Relaxed structures from a DFT study of Sb on Se's site in PbSe (Fm-3m)

They can include metastable forms and reference structures, such as a clean host or a free molecule. Learned potentials proposed many of the starting structures, and made any amorphous part.

A periodic cell (Pb27SbSe26, charge -1), relaxed in r2SCAN+rVV10 with forces of up to 0.20 eV/Å left:
54
Lattice="9.2109 0 -9.2109 0 9.2109 -9.2109 9.2109 9.2109 0" pbc="T T T"
Pb 15.409 15.357 -18.364
Pb 9.29 9.243 -18.346
Se 9.133 9.185 -15.391
Sb 12.24 12.275 -15.402
Se 15.317 15.348 -15.408
Pb 6.176 9.232 -15.302
Pb 12.341 9.227 -15.301
Pb 9.253 12.291 -15.274
Pb 15.355 12.291 -15.278
Pb 12.335 15.332 -15.302
Se 9.148 6.139 -12.32
Pb 3.124 9.227 -12.252
Se 6.082 9.2 -12.337
Se 12.222 9.191 -12.312
Se 9.144 12.273 -12.297
Pb 12.361 12.29 -12.288
Se 15.317 12.275 -12.316
Se 12.226 15.348 -12.318
Pb 9.267 3.083 -12.235
Pb 6.196 6.159 -12.232
Pb 9.274 9.23 -12.232
Pb 15.405 9.222 -12.235
Pb 6.186 12.294 -12.243
Pb 9.273 15.355 -12.227
Se 9.154 3.066 -9.268
Se 6.1 6.143 -9.272
Se 12.238 6.145 -9.29
Se 3.03 9.185 -9.294
Se 9.163 9.194 -9.257
Se 15.315 9.198 -9.269
Se 6.122 12.277 -9.28
Se 9.162 15.359 -9.257
Pb 6.193 3.085 -9.16
Pb 3.129 6.139 -9.152
Pb 3.154 12.291 -9.171
Se 12.222 12.271 -9.245
Pb 9.288 6.138 -9.14
Pb 6.194 9.238 -9.15
Pb 12.342 9.237 -9.149
Pb 9.281 12.295 -9.14
Se 6.054 3.059 -6.205
Se 3.014 6.079 -6.198
Se 9.133 6.145 -6.184
Se 6.109 9.192 -6.201
Se 12.226 9.233 -6.195
Se 9.177 12.272 -6.198
Pb 3.095 3.063 -6.122
Pb 0.063 6.136 -6.082
Pb 6.175 6.145 -6.091
Pb 9.276 9.239 -6.083
Se 3.005 3.055 -3.154
Se 6.08 6.136 -3.13
Se 9.152 9.197 -3.104
Pb 3.123 6.139 -3.042

A periodic cell (Pb27SbSe26, charge +1), relaxed in r2SCAN+rVV10 with forces of up to 0.11 eV/Å left:
54
Lattice="9.2109 0 -9.2109 0 9.2109 -9.2109 9.2109 9.2109 0" pbc="T T T"
Se 9.212 9.214 -15.356
Sb 12.68 12.773 -15.381
Se 14.723 14.689 -15.354
Pb 9.278 6.227 -15.347
Pb 6.181 9.17 -15.337
Pb 12.373 9.361 -15.34
Pb 9.224 12.301 -15.326
Se 9.203 6.146 -12.291
Se 6.156 9.158 -12.304
Pb 9.246 9.215 -12.265
Se 12.301 9.288 -12.31
Se 15.421 12.209 -12.277
Se 9.257 12.293 -12.305
Pb 12.361 12.372 -12.265
Pb 15.315 15.277 -12.286
Se 12.261 15.449 -12.284
Pb 12.275 6.22 -12.23
Pb 6.185 12.224 -12.214
Pb 9.201 15.362 -12.207
Se 6.098 6.054 -9.261
Pb 6.133 9.135 -9.251
Pb 15.363 12.198 -9.253
Pb 9.251 12.279 -9.254
Pb 12.238 15.403 -9.26
Pb 9.216 0.01 -9.207
Se 9.192 3.058 -9.211
Pb 12.294 3.122 -9.24
Pb 9.173 6.133 -9.246
Se 12.238 6.19 -9.242
Se 15.321 9.123 -9.204
Se 3.045 9.236 -9.216
Se 9.178 9.188 -9.2
Pb 12.284 9.299 -9.241
Se 6.153 12.189 -9.231
Se 12.271 12.316 -9.173
Pb 6.059 15.238 -9.19
Se 9.158 15.335 -9.197
Se 6.333 2.834 -6.152
Se 2.913 6.399 -6.15
Se 6.101 8.928 -6.151
Se 12.304 9.524 -6.156
Se 9.404 12.296 -6.162
Pb 3.132 3.228 -6.122
Pb 6.102 6.031 -6.135
Se 8.997 6.101 -6.137
Pb 11.936 6.524 -6.145
Pb 9.275 9.261 -6.137
Pb 6.442 11.879 -6.112
Se 3.123 3.147 -3.123
Se 6.128 6.073 -3.054
Se 9.222 9.222 -3.094
Pb 3.096 0.092 -3.031
Pb 0.073 3.084 -3.027
Pb 6.16 9.131 -2.998

A periodic cell (Pb64SbSe63, charge -1), relaxed in r2SCAN+rVV10:
128
Lattice="-12.2813 0 12.2813 0 12.2813 12.2813 -12.2813 12.2813 0" pbc="T T T"
Se -6.16 6.139 3.047
Se -9.233 9.138 3.05
Pb -6.169 9.204 3.049
Se -3.159 3.068 3.051
Pb -0.01 3.069 3.068
Pb -3.091 6.128 3.053
Se -12.317 12.267 3.056
Pb -9.222 12.28 3.062
Se -6.162 3.067 6.121
Pb -3.096 3.069 6.117
Se -9.236 6.14 6.124
Pb -6.166 6.131 6.117
Se -3.095 6.139 6.121
Pb -0.017 6.133 6.122
Se -12.308 9.208 6.125
Pb -9.235 9.205 6.114
Se -6.164 9.209 6.12
Pb -3.092 9.206 6.121
Se -15.375 12.277 6.123
Pb -12.293 12.285 6.127
Se -9.234 12.264 6.137
Pb -6.166 12.284 6.117
Se -12.32 15.349 6.137
Pb -9.227 15.348 6.125
Se -9.232 3.067 9.124
Pb -6.166 3.068 9.187
Se -12.305 6.139 9.194
Pb -9.231 6.128 9.193
Se -6.162 6.139 9.189
Pb -3.092 6.137 9.191
Se -15.375 9.209 9.189
Pb -12.301 9.207 9.197
Se -9.233 9.208 9.191
Pb -6.162 9.206 9.191
Se -3.093 9.209 9.19
Pb -0.02 9.211 9.198
Se -18.442 12.277 9.189
Pb -15.369 12.281 9.195
Se -12.304 12.277 9.195
Pb -9.23 12.289 9.2
Se -6.16 12.276 9.188
Pb -3.086 12.28 9.198
Se -15.373 15.349 9.192
Pb -12.287 15.35 9.207
Pb -6.167 15.349 9.197
Se -12.307 18.422 9.193
Pb -9.233 18.409 9.199
Se -9.232 15.348 9.264
Se -9.23 6.149 12.246
Se -21.508 12.268 12.248
Se -18.427 15.35 12.244
Pb -12.283 0.007 12.281
Se -12.31 3.068 12.254
Pb -9.215 3.07 12.273
Se -15.371 6.139 12.259
Pb -12.288 6.132 12.277
Pb -6.161 6.133 12.266
Se -18.44 9.209 12.257
Pb -15.367 9.207 12.264
Se -12.302 9.21 12.262
Pb -9.228 9.209 12.275
Se -6.159 9.207 12.257
Pb -3.086 9.211 12.264
Pb -18.438 12.285 12.271
Se -15.37 12.277 12.26
Pb -12.292 12.281 12.273
Se -9.231 12.277 12.258
Pb -6.155 12.28 12.267
Se -3.088 12.278 12.261
Pb -15.357 15.349 12.277
Se -12.3 15.348 12.265
Pb -9.222 15.348 12.276
Se -6.158 15.349 12.257
Pb -3.081 15.349 12.278
Se -15.372 18.422 12.258
Pb -12.295 18.418 12.27
Se -9.232 18.419 12.257
Pb -6.16 18.417 12.264
Se -12.303 21.491 12.262
Pb -9.229 21.487 12.275
Se -12.319 6.148 15.335
Pb -9.226 6.134 15.338
Se -15.374 9.208 15.331
Pb -12.29 9.209 15.337
Pb -6.169 9.213 15.329
Se -9.233 9.276 15.332
Se -18.428 12.264 15.33
Pb -15.364 12.289 15.335
Se -12.307 12.277 15.334
Pb -9.226 12.286 15.338
Se -6.158 12.275 15.33
Pb -3.089 12.288 15.335
Sb -21.511 15.348 15.335
Pb -18.44 15.349 15.337
Se -15.301 15.348 15.333
Pb -12.289 15.349 15.342
Se -9.235 15.348 15.329
Pb -6.168 15.347 15.335
Se -18.43 18.433 15.328
Pb -15.366 18.409 15.332
Se -12.309 18.419 15.333
Pb -9.23 18.409 15.335
Se -15.374 21.49 15.331
Pb -12.29 21.487 15.336
Se -12.308 9.207 18.406
Pb -9.236 9.213 18.395
Se -15.376 12.276 18.405
Pb -12.297 12.28 18.409
Se -9.235 12.276 18.407
Pb -6.166 12.285 18.398
Se -18.432 15.348 18.414
Pb -15.368 15.349 18.398
Se -12.308 15.348 18.407
Pb -9.229 15.347 18.396
Se -21.518 18.432 18.416
Pb -18.449 18.412 18.397
Se -15.377 18.421 18.403
Pb -12.301 18.417 18.404
Se -18.445 21.489 18.401
Pb -15.373 21.49 18.401
Se -12.304 12.278 21.476
Pb -9.229 12.288 21.476
Se -15.372 15.348 21.474
Pb -12.287 15.349 21.484
Se -18.443 18.422 21.469
Pb -15.371 18.417 21.475
Se -21.515 21.489 21.472
Pb -18.445 21.49 21.472

A periodic cell (Pb27SbSe26, charge -1), relaxed in HSE06:
54
Lattice="9.2109 0 -9.2109 0 9.2109 -9.2109 9.2109 9.2109 0" pbc="T T T"
Pb 15.41 15.356 -18.358
Pb 9.288 9.24 -18.349
Se 9.135 9.191 -15.391
Sb 12.235 12.265 -15.396
Se 15.312 15.345 -15.409
Pb 6.178 9.231 -15.303
Pb 9.238 12.295 -15.273
Pb 15.367 12.294 -15.278
Pb 12.34 15.345 -15.299
Se 9.145 6.14 -12.323
Se 6.084 9.198 -12.338
Se 12.224 9.195 -12.318
Se 9.14 12.273 -12.306
Pb 12.359 12.291 -12.271
Se 15.313 12.271 -12.32
Se 12.222 15.343 -12.321
Pb 6.195 6.155 -12.23
Pb 3.124 9.229 -12.249
Pb 9.281 9.235 -12.227
Pb 15.407 9.222 -12.23
Pb 6.187 12.293 -12.241
Pb 9.279 15.353 -12.227
Se 9.156 3.066 -9.264
Se 6.097 6.141 -9.276
Se 12.239 6.143 -9.289
Se 3.03 9.191 -9.286
Se 9.161 9.192 -9.259
Se 15.311 9.197 -9.276
Se 6.115 12.275 -9.28
Se 9.16 15.358 -9.261
Pb 6.193 3.084 -9.154
Pb 12.341 9.237 -9.15
Pb 3.153 12.295 -9.192
Se 12.219 12.27 -9.241
Pb 3.13 6.136 -9.15
Pb 9.288 6.14 -9.138
Pb 6.199 9.236 -9.147
Pb 9.283 12.294 -9.143
Se 6.057 3.058 -6.204
Se 3.013 6.086 -6.198
Se 9.134 6.143 -6.182
Se 6.105 9.197 -6.197
Se 12.224 9.239 -6.199
Se 9.18 12.27 -6.201
Pb 3.096 3.071 -6.121
Pb 0.067 6.136 -6.086
Pb 6.178 6.141 -6.093
Pb 3.131 9.216 -6.086
Pb 9.278 9.237 -6.085
Se 3.007 3.058 -3.155
Se 6.083 6.136 -3.128
Se 9.144 9.194 -3.11
Pb 0.063 3.081 -3.022
Pb 3.124 6.141 -3.039

A periodic cell (Pb27SbSe26, net moment 1 μB), relaxed in HSE06:
54
Lattice="9.2109 0 -9.2109 0 9.2109 -9.2109 9.2109 9.2109 0" pbc="T T T"
Pb 9.262 9.222 -18.374
Pb 15.394 15.376 -18.361
Se 9.142 9.204 -15.403
Sb 12.244 12.271 -15.383
Se 15.317 15.334 -15.391
Pb 9.266 6.16 -15.309
Pb 6.172 9.201 -15.3
Pb 9.194 12.293 -15.296
Pb 12.333 15.395 -15.301
Se 9.164 6.136 -12.334
Se 6.098 9.208 -12.32
Se 12.239 9.212 -12.315
Se 9.176 12.277 -12.336
Se 15.329 12.273 -12.3
Se 12.242 15.338 -12.312
Pb 9.241 3.081 -12.245
Pb 6.2 6.161 -12.227
Pb 12.34 6.167 -12.245
Pb 3.123 9.204 -12.248
Pb 9.268 9.213 -12.242
Pb 6.189 12.293 -12.237
Pb 12.325 12.288 -12.223
Pb 9.279 15.378 -12.243
Se 9.14 3.066 -9.281
Se 6.088 6.135 -9.257
Se 12.23 6.127 -9.273
Se 3.017 9.203 -9.274
Se 9.153 9.207 -9.267
Se 15.297 9.207 -9.256
Se 9.153 15.346 -9.267
Pb 6.18 3.083 -9.184
Pb 3.114 6.16 -9.154
Pb 9.265 6.152 -9.164
Pb 6.181 9.211 -9.159
Pb 12.322 9.207 -9.159
Pb 3.127 12.292 -9.221
Se 6.079 12.275 -9.243
Pb 9.226 12.295 -9.193
Se 12.204 12.268 -9.219
Se 6.055 3.062 -6.171
Se 3.02 6.066 -6.184
Se 9.142 6.127 -6.191
Se 6.102 9.214 -6.183
Se 12.226 9.262 -6.189
Se 9.198 12.271 -6.211
Pb 3.099 3.076 -6.108
Pb 6.173 6.167 -6.086
Pb 3.122 9.168 -6.089
Pb 9.262 9.207 -6.1
Pb 6.192 12.286 -6.102
Se 3.04 3.063 -3.15
Se 6.1 6.13 -3.111
Se 9.165 9.207 -3.123
Pb 6.197 9.213 -3.018

A periodic cell (Pb27SbSe26, charge +1), relaxed in HSE06 with forces of up to 0.10 eV/Å left:
54
Lattice="9.2109 0 -9.2109 0 9.2109 -9.2109 9.2109 9.2109 0" pbc="T T T"
Pb 9.227 9.229 -18.414
Se 9.199 9.208 -15.359
Sb 12.703 12.799 -15.378
Se 14.69 14.647 -15.361
Pb 6.191 9.203 -15.331
Pb 12.376 9.319 -15.337
Se 9.195 6.147 -12.287
Se 6.151 9.159 -12.303
Pb 9.25 9.218 -12.259
Se 12.3 9.29 -12.307
Se 15.405 12.21 -12.284
Se 9.257 12.294 -12.298
Pb 12.359 12.369 -12.264
Pb 15.309 15.275 -12.265
Se 12.256 15.435 -12.293
Pb 12.267 6.219 -12.224
Pb 6.189 12.222 -12.208
Pb 9.199 15.364 -12.204
Se 6.096 6.058 -9.261
Pb 6.143 9.142 -9.252
Pb 15.376 12.199 -9.26
Pb 9.259 12.284 -9.256
Pb 12.235 15.407 -9.258
Se 9.201 3.062 -9.216
Pb 9.177 6.137 -9.248
Se 12.241 6.186 -9.24
Se 15.321 9.126 -9.211
Se 3.047 9.238 -9.223
Se 9.176 9.189 -9.203
Pb 12.293 9.299 -9.236
Se 6.148 12.196 -9.222
Se 12.273 12.318 -9.183
Pb 6.055 15.238 -9.204
Se 9.157 15.338 -9.21
Se 6.331 2.841 -6.158
Se 6.096 8.931 -6.156
Se 12.293 9.513 -6.161
Se 9.402 12.286 -6.168
Pb 9.196 3.09 -6.11
Pb 3.114 3.202 -6.122
Pb 6.119 6.056 -6.131
Se 8.993 6.099 -6.136
Pb 0.098 6.23 -6.139
Se 2.92 6.397 -6.149
Pb 11.927 6.522 -6.139
Pb 9.296 9.269 -6.133
Pb 6.445 11.872 -6.105
Se 3.126 3.146 -3.119
Se 6.123 6.074 -3.058
Se 9.217 9.222 -3.099
Pb 3.098 0.084 -3.027
Pb 0.07 3.085 -3.023
Pb 6.163 9.136 -2.991
Pb 3.092 3.126 -0.034

A periodic cell (Pb27SbSe26, charge -1), relaxed in DD-RSH-CAM:
54
Lattice="9.2109 0 -9.2109 0 9.2109 -9.2109 9.2109 9.2109 0" pbc="T T T"
Pb 9.286 9.24 -18.351
Pb 15.408 15.356 -18.361
Se 9.136 9.192 -15.388
Sb 12.234 12.264 -15.397
Se 15.315 15.345 -15.407
Pb 6.175 9.228 -15.306
Pb 9.228 12.295 -15.274
Pb 15.371 12.293 -15.282
Pb 12.337 15.352 -15.302
Se 9.147 6.141 -12.32
Pb 3.121 9.226 -12.252
Se 6.087 9.198 -12.335
Se 12.226 9.196 -12.315
Se 9.144 12.274 -12.302
Pb 12.355 12.29 -12.266
Se 15.316 12.272 -12.317
Se 12.225 15.343 -12.318
Pb 6.192 6.155 -12.233
Pb 9.277 9.234 -12.229
Pb 15.404 9.222 -12.233
Pb 6.185 12.293 -12.242
Pb 9.276 15.353 -12.229
Se 9.16 3.067 -9.261
Se 6.101 6.142 -9.274
Se 12.242 6.143 -9.288
Se 3.033 9.192 -9.285
Se 9.164 9.192 -9.255
Se 15.315 9.197 -9.274
Se 6.119 12.275 -9.277
Se 9.163 15.36 -9.258
Pb 6.192 3.084 -9.159
Pb 3.128 6.138 -9.153
Pb 6.197 9.235 -9.15
Pb 12.339 9.235 -9.153
Pb 3.152 12.295 -9.202
Se 12.221 12.27 -9.238
Pb 9.285 6.14 -9.14
Pb 9.278 12.294 -9.148
Se 6.06 3.058 -6.202
Se 3.015 6.086 -6.196
Se 9.135 6.143 -6.179
Se 6.108 9.199 -6.195
Se 12.226 9.239 -6.197
Se 9.182 12.27 -6.2
Pb 3.094 3.07 -6.122
Pb 0.063 6.137 -6.088
Pb 6.175 6.143 -6.095
Pb 3.129 9.209 -6.088
Pb 9.275 9.235 -6.087
Se 3.009 3.058 -3.152
Se 6.085 6.137 -3.125
Se 9.146 9.194 -3.107
Pb 0.057 3.081 -3.023
Pb 3.121 6.142 -3.041

A periodic cell (Pb27SbSe26, net moment 1 μB), relaxed in DD-RSH-CAM:
54
Lattice="9.2109 0 -9.2109 0 9.2109 -9.2109 9.2109 9.2109 0" pbc="T T T"
Pb 9.262 9.222 -18.374
Pb 15.394 15.376 -18.361
Se 9.142 9.204 -15.403
Sb 12.244 12.271 -15.383
Se 15.317 15.334 -15.391
Pb 9.266 6.16 -15.309
Pb 6.172 9.201 -15.3
Pb 9.194 12.293 -15.296
Pb 12.333 15.395 -15.301
Se 9.164 6.136 -12.334
Se 6.098 9.208 -12.32
Se 12.239 9.212 -12.315
Se 9.176 12.277 -12.336
Se 15.329 12.273 -12.3
Se 12.242 15.338 -12.312
Pb 9.241 3.081 -12.245
Pb 6.2 6.161 -12.227
Pb 12.34 6.167 -12.245
Pb 3.123 9.204 -12.248
Pb 9.268 9.213 -12.242
Pb 6.189 12.293 -12.237
Pb 12.325 12.288 -12.223
Pb 9.279 15.378 -12.243
Se 9.14 3.066 -9.281
Se 6.088 6.135 -9.257
Se 12.23 6.127 -9.273
Se 3.017 9.203 -9.274
Se 9.153 9.207 -9.267
Se 15.297 9.207 -9.256
Se 9.153 15.346 -9.267
Pb 6.18 3.083 -9.184
Pb 3.114 6.16 -9.154
Pb 9.265 6.152 -9.164
Pb 6.181 9.211 -9.159
Pb 12.322 9.207 -9.159
Pb 3.127 12.292 -9.221
Se 6.079 12.275 -9.243
Pb 9.226 12.295 -9.193
Se 12.204 12.268 -9.219
Se 6.055 3.062 -6.171
Se 3.02 6.066 -6.184
Se 9.142 6.127 -6.191
Se 6.102 9.214 -6.183
Se 12.226 9.262 -6.189
Se 9.198 12.271 -6.211
Pb 3.099 3.076 -6.108
Pb 6.173 6.167 -6.086
Pb 3.122 9.168 -6.089
Pb 9.262 9.207 -6.1
Pb 6.192 12.286 -6.102
Se 3.04 3.063 -3.15
Se 6.1 6.13 -3.111
Se 9.165 9.207 -3.123
Pb 6.197 9.213 -3.018

A periodic cell (Pb27SbSe26, charge +1), relaxed in DD-RSH-CAM:
54
Lattice="9.2109 0 -9.2109 0 9.2109 -9.2109 9.2109 9.2109 0" pbc="T T T"
Pb 9.224 9.226 -18.416
Se 9.199 9.212 -15.359
Sb 12.695 12.786 -15.384
Se 14.709 14.67 -15.35
Pb 9.286 6.228 -15.349
Pb 6.185 9.175 -15.332
Pb 12.365 9.34 -15.338
Pb 9.223 12.295 -15.321
Se 9.202 6.147 -12.286
Se 6.153 9.161 -12.304
Pb 9.249 9.217 -12.26
Se 12.302 9.293 -12.305
Se 15.406 12.21 -12.287
Se 9.261 12.294 -12.3
Pb 12.361 12.368 -12.255
Pb 15.316 15.28 -12.276
Se 12.26 15.435 -12.295
Pb 12.271 6.223 -12.231
Pb 6.193 12.223 -12.212
Pb 9.2 15.365 -12.208
Se 6.095 6.057 -9.258
Pb 15.371 12.199 -9.258
Pb 9.252 12.283 -9.255
Pb 12.235 15.406 -9.253
Se 9.195 3.062 -9.214
Pb 9.173 6.137 -9.244
Se 12.241 6.183 -9.239
Pb 6.139 9.139 -9.25
Se 15.32 9.126 -9.207
Se 3.045 9.237 -9.223
Se 9.175 9.19 -9.201
Pb 12.29 9.294 -9.232
Se 6.143 12.195 -9.217
Se 12.267 12.315 -9.177
Pb 6.058 15.242 -9.193
Se 9.157 15.338 -9.207
Se 6.34 2.839 -6.16
Se 6.095 8.933 -6.154
Se 12.3 9.522 -6.16
Se 9.408 12.288 -6.169
Pb 3.131 3.219 -6.122
Pb 6.104 6.042 -6.135
Se 8.99 6.095 -6.132
Se 2.91 6.396 -6.147
Pb 11.929 6.533 -6.143
Pb 9.293 9.261 -6.133
Pb 6.452 11.878 -6.106
Se 3.127 3.146 -3.121
Se 6.127 6.074 -3.059
Se 9.218 9.222 -3.098
Pb 3.099 0.083 -3.033
Pb 0.069 3.085 -3.026
Pb 6.164 9.135 -2.996
Pb 3.085 3.119 -0.046
